First-principles data

SrLaFeSnO6 in Pc, no. 7, neutral Fe vacancy, supercell of 40 atoms | HSE06 (remark: not the ground state) | calculated widest band gap in the vicinity of the Fermi level: 1.196 eV | calculated electronic gap between occupied and empty levels: 1.196 eV | maximum local spin moment: 3.522 μB
Zn2VO4 in Imma, no. 74, In-for-Zn substitution (6-fold site), sublattice concentration 1/8 | HSE06 (remark: doubtful) | calculated widest band gap in the vicinity of the Fermi level: 0.623 eV
thortveitite (scandium disilicate), Se-for-Sc substitution, sublattice concentration 1/8 | PBEsol | calculated widest band gap in the vicinity of the Fermi level: 1.359 eV | calculated electronic gap between occupied and empty levels: 0.596 eV
AgAlS2 (silver aluminum sulfide) in P3m1, no. 156, Nb-for-Ag substitution, sublattice concentration 1/9 | DD-r2SCANH | calculated widest band gap in the vicinity of the Fermi level: 0.742 eV | calculated electronic gap between occupied and empty levels: 0.000 eV | total spin moment ms of the cell: 4 μB | maximum local spin moment: 1.985 μB [experiment: undoped AgAlS2 (I-42d): band gap = 3.13 eV (single crystal, room-temperature gap)]
Mg3Ni5O8 in R-3m, no. 166, Pd-for-Ni substitution (site 1 of 3), sublattice concentration 1/10 | HSE06 (remark: not the ground state) | calculated widest band gap in the vicinity of the Fermi level: 3.008 eV | calculated electronic gap between occupied and empty levels: 3.008 eV | total spin moment ms of the cell: 16 μB | maximum local spin moment: 1.751 μB
Ba2Al8SeS13 in P1, no. 1 | HSE06 | calculated widest band gap in the vicinity of the Fermi level: 3.995 eV | calculated electronic gap between occupied and empty levels: 3.995 eV
thortveitite-type Sc2Ge2O7 in C2/m, Bi substituting for Ge, 1 in 6 | rev-vdW-DF2 | calculated widest band gap in the vicinity of the Fermi level: 2.425 eV | calculated electronic gap between occupied and empty levels: 0.409 eV
delafossite ScCuO2 in R-3m, Fe substituting for Cu, 1 in 7 | HSE06 (remark: doubtful: the cells may be in different spin or electronic states, so their differences needn't come from the stated change) | calculated widest band gap in the vicinity of the Fermi level: 2.094 eV | calculated electronic gap between occupied and empty levels: 2.094 eV [experiment: undoped ScCuO2 (3-layer polytype, R-3m): optical gap = 3.88 eV (powder, UV-vis absorption spectra)]
elpasolite-type K2LiFeF6 in Fm-3m, O substituting for F, 1 in 24 | r2SCAN-L | calculated widest band gap in the vicinity of the Fermi level: 1.391 eV | calculated electronic gap between occupied and empty levels: 1.391 eV
half-Heusler TiPtGe, Co-for-Ti substitution, sublattice concentration 1/8 | HSE06 | calculated widest band gap in the vicinity of the Fermi level: 0.917 eV | calculated electronic gap between occupied and empty levels: 0.000 eV | total spin moment ms of the cell: 1.001 μB | maximum local spin moment: 2.390 μB
CdS (cadmium sulfide) in R3m, no. 160, Bi-for-S substitution (site 3 of 3), sublattice concentration 1/12 | HSE06 | calculated widest band gap in the vicinity of the Fermi level: 0.244 eV | calculated electronic gap between occupied and empty levels: 0.000 eV | maximum local spin moment: 0.342 μB [experiment: undoped CdS (phase not stated): band gap = 2.42 eV (direct, bulk)]
In2GaAlN4 in P-42m, no. 111, neutral Al on the Ga site, supercell of 32 atoms | HSE06 | calculated widest band gap in the vicinity of the Fermi level: 1.970 eV | calculated electronic gap between occupied and empty levels: 1.970 eV
KCd2F5 in Immm | HSE06 | calculated widest band gap in the vicinity of the Fermi level: 5.446 eV | calculated electronic gap between occupied and empty levels: 5.446 eV
Pt3BSi8P6 in P1, no. 1, short dopant–dopant distance | HSE06 | calculated widest band gap in the vicinity of the Fermi level: 0.502 eV | calculated electronic gap between occupied and empty levels: 0.000 eV
TiSi7C8 in Cm, no. 8, neutral Si vacancy (site 2 of 7), supercell of 32 atoms | HSE06 (remark: doubtful: the cell, or its vacuum, may be too small for this result) | calculated widest band gap in the vicinity of the Fermi level: 1.966 eV | calculated electronic gap between occupied and empty levels: 1.966 eV
In2GeSiO7 in Cm, no. 8, neutral Ge vacancy, supercell of 44 atoms | RS-DDH | calculated widest band gap in the vicinity of the Fermi level: 4.101 eV | calculated electronic gap between occupied and empty levels: 4.101 eV | total spin moment ms of the cell: 4 μB | maximum local spin moment: 0.933 μB
α-silver aluminate | LDA | calculated widest band gap in the vicinity of the Fermi level: 1.444 eV | calculated electronic gap between occupied and empty levels: 1.444 eV [experiment: band gap = 3.2 eV (3-layer polytype, powder, diffuse reflectance)]
SnPSe3 in Pc, no. 7, Ge-for-P substitution (site 1 of 2), sublattice concentration 1/8 | rev-vdW-DF2 | calculated widest band gap in the vicinity of the Fermi level: 1.153 eV | calculated electronic gap between occupied and empty levels: 0.000 eV [experiment: undoped SnPSe3 (Pc): band gap = 2.0 eV (77 K)]
NaBe4As3 in P4/mmm, no. 123, neutral Be vacancy, supercell of 64 atoms | HSE06 | calculated widest band gap in the vicinity of the Fermi level: 0.671 eV | calculated electronic gap between occupied and empty levels: 0.000 eV
alpha-PbO in P4/nmm, Ir substituting for Pb, 1 in 16 | HSE06 | calculated widest band gap in the vicinity of the Fermi level: 1.264 eV | calculated electronic gap between occupied and empty levels: 1.264 eV | total spin moment ms of the cell: 1 μB [experiment: undoped PbO (P4/nmm): band gap = 1.94 eV (300 K, optical absorption)]
SrCuF4 in I4/mcm, no. 140 | HSE06 (remark: doubtful) | calculated widest band gap in the vicinity of the Fermi level: 5.275 eV
SrSc2O4 (strontium scandate) in Fd-3m, no. 227, Hg-for-Sc substitution, sublattice concentration 1/8 | LDA | calculated widest band gap in the vicinity of the Fermi level: 2.006 eV | calculated electronic gap between occupied and empty levels: 0.000 eV
Ti2PtNiGe2 in Pm, no. 6, neutral Ti vacancy (site 8 of 8), supercell of 48 atoms | HSE06 | calculated widest band gap in the vicinity of the Fermi level: 0.401 eV | calculated electronic gap between occupied and empty levels: 0.000 eV
HfSnS3Se in P-1, no. 2, As-for-S substitution (site 1 of 3), sublattice concentration 1/12 | HSE06+D3(BJ) | calculated widest band gap in the vicinity of the Fermi level: 0.628 eV | calculated electronic gap between occupied and empty levels: 0.000 eV | total spin moment ms of the cell: 1 μB | maximum local spin moment: 0.393 μB